{"formula": "Ti4Cr2CN", "sg": "P-3m1, #164", "xc": "SevenNet-0 (machine-learned potential)", "heat of formation [eV per atom]": -0.68}
{"formula": "ordered SnS0.5Se0.5", "sg": "Amm2, #38", "xc": "rev-vdW-DF2", "calculated minimum direct band gap [eV]": 0.433}
{"formula": "tantalum pentoxide", "sg": "Cmmm, #65", "xc": "MACE-MPA-0 (machine-learned potential)", "volume per atom [A^3/atom]": 14.2, "measured": "Ta2O5 (Pmmm): volume 12.73 Å³/atom (diffraction)"}
{"formula": "SnCaHf2O6", "sg": "Amm2", "xc": "DFT-LDA", "volume per atom [A^3/atom]": 13.5}